Crystal & Symmetry & System & Theory & Remark & Result & experimental value \\
\hline
MgMnO3 & R-3 & temperature: 300 & r2SCAN+U & without scattering by spins & r2SCAN+U Boltzmann-transport lattice thermal conductivity κ$_{l}$ along the highest-κ direction at 300 K 24.42 W/m·K; average lattice thermal conductivity of the isotopically pure crystal at 300 K (BTE, r2SCAN+U) 22.68 W/m·K; a-axis lattice thermal conductivity κ$_{lat}$ at 300 K (r2SCAN+U, phonon BTE) 24.42 W/m·K; lattice thermal conductivity along the b axis at 300 K (BTE, r2SCAN+U) 24.42 W/m·K; κ$_{L}$ along c at 300 K (r2SCAN+U, phonon BTE) 18.26 W/m·K & - \\
Cd3Ga2Si2As2P2S4 & P2 & - & r²SCAN & - & shear modulus of elasticity 29 GPa; elastic modulus (E) 73 GPa & - \\
PtSiS & #198 & - & TASK & - & calculated E$_{g}$^dir − E$_{g}$ (TASK) 0.27 eV & - \\
Ti-W-Sn compound Ti$_{2}$W$_{7}$Sn & #123 & - & r²SCAN & - & shear modulus of elasticity 110 GPa; elastic modulus (E) 286 GPa & - \\
In3As2P & I-4m2 & - & evGW0 & - & calculated energy band gap 0.73 eV & In3As2P (alloy, F-43m): band gap = 0.7 eV (0 K, transmission edge and photoluminescence) \\
niobium vanadium oxide (Nb$_{2}$VO$_{6}$) & #136 & - & an independent-particle absorption spectrum (r2SCAN, shifted to HSE06's gap) & by direct transitions alone, 0.05 eV above the indirect gap & optical absorption edge taken at α = 1 μm⁻¹ 0.80 eV & - \\
Al$_{2}$GeS & #122 & - & strained cells' stresses (r2SCAN) & - & longitudinal elastic stiffness given to AMSET 120 GPa & - \\
PbMg(TeO3)2 & P212121 & - & r²SCAN & - & density 5.90 g/cm^3; formation energy with respect to competing phases 43 meV atom⁻¹; cohesion energy 4.13 eV per atom & - \\
LiMoOCl$_{2}$F$_{3}$ & #12 & - & rev-vdW-DF2 & - & ΔH$_{f}$ -2.15 eV per atom & - \\
CaCu4Zn2 & Pnma & - & r²SCAN & - & density 6.82 g/cm^3; cohesion energy 3.09 eV per atom; electronic DOS g(E$_{F}$) 0.353 per eV per atom & - \\
sodium thallium selenide (NaTlSe) & #156 & - & r2SCAN+rVV10 & - & shear modulus of elasticity 7 GPa; elastic modulus (E) 19 GPa & - \\
Co3Mn7O11 & P21 & - & r2SCAN+U & the magnetic order is undecided & magnetic moment per atom 0.29 Bohr magnetons per atom & - \\
CsTlNi$_{2}$Mo$_{3}$O$_{12}$ & #198 & - & r2SCAN+U & - & cell volume per atom 16.1 Å³ per atom & - \\
manganese(II) selenate & #63 & - & HSE & - & magnetic moment per atom 0.00 Bohr magnetons per atom & - \\
Ti$_{3}$Fe$_{4}$SiTe$_{2}$ & #156 & (0001) facet, spin-restricted & r2SCAN+rVV10 & may be polar & surface energy per unit area 1.75 J m-2 & - \\
GaAlGe$_{2}$Si$_{4}$Te$_{2}$ & #160 & - & r2SCAN+rVV10 & - & density 4.12 g/cm^3; cohesion energy 4.07 eV per atom & - \\